Computed values

When CsRbMgI4 (I4mm) is calculated with HSE06, the volume per atom is 46 Å³/atom.
We ran PBEsol on ordered PbSe0.6Te0.4 (Immm) and found that its volume per atom is 30 Å³/atom.
When Cu6SeS3Cl4 (R3) is calculated with MACE-MPA-0 (machine-learned potential), the volume per atom is 22 Å³/atom.
We ran MACE-MPA-0 (machine-learned potential) on ordered ZrIrCuAl0.75Ga0.25 (P-43m) and found that its volume per atom is 16 Å³/atom.
We ran PBEsol on InAlS3 (R3c) and found that its volume per atom is 19 Å³/atom.
When LiAg3Bi4Zr2O8Se4 (C222) is calculated with MACE-MPA-0 (machine-learned potential), the volume per atom is 17 Å³/atom.
We ran HSE06+D3 on NbSe2Cl2 (P-1) and found that its volume per atom is 24 Å³/atom. Experimentally, it has a volume of 23.68 Å³/atom (diffraction).
We ran SevenNet-0 (machine-learned potential) on Co8MnAl3Ga4 (Pm-3m) and found that its volume per atom is 12 Å³/atom.
We ran HSE06 on NaAgC2 (P4/mmm) and found that its volume per atom is 19 Å³/atom.
When PbSiGe2 (Amm2) is calculated with vdW-DF2, the volume per atom is 30 Å³/atom.
We ran MACE-MPA-0 (machine-learned potential) on Sc6GeTe5 (C2/m) and found that its volume per atom is 25 Å³/atom.
When VTe4 (P4/nbm) is calculated with rVV10, the volume per atom is 29 Å³/atom.
We ran PET-OMat-S (machine-learned potential) on BaLaNSe (Pca2_1) and found that its volume per atom is 31 Å³/atom.
When Ni3AuSb8 (R-3) is calculated with r²SCAN, the volume per atom is 22 Å³/atom.
We ran PET-OMat-S (machine-learned potential) on K2SnBr4 (C2/m) and found that its volume per atom is 37 Å³/atom.
When Hf4Zr2C3O2 (C2) is calculated with HSE06, the volume per atom is 13 Å³/atom.
We ran PET-MAD-S 1.6 (machine-learned potential) on ordered Sc0.25In0.5Ga0.25N (C2/m) and found that its volume per atom is 11 Å³/atom.
We ran PBEsol on roquesite (CuInS2) and found that its volume per atom is 21 Å³/atom. In experiments on it, the volume is 21.04 Å³/atom (diffraction).
When ordered YbSb2O4Br0.5Cl0.5 (I4/mmm) is calculated with r²SCAN, the volume per atom is 15 Å³/atom.
We ran rVV10 on HfZrTaTeSe5 (Cm) and found that its volume per atom is 26 Å³/atom.
We ran HISS+SOC on Cs2Hg3Sn2S8 (P-1) and found that its volume per atom is 31 Å³/atom.
When Rb4Cd2PbSn (Amm2) is calculated with r²SCAN, the volume per atom is 42 Å³/atom.
We ran HSE06 on RbGeF2Cl (P2_1/m) and found that its volume per atom is 26 Å³/atom.
We ran PET-MAD-S 1.6 (machine-learned potential) on Sc2Pd3Au4 (C2/m) and found that its volume per atom is 17 Å³/atom.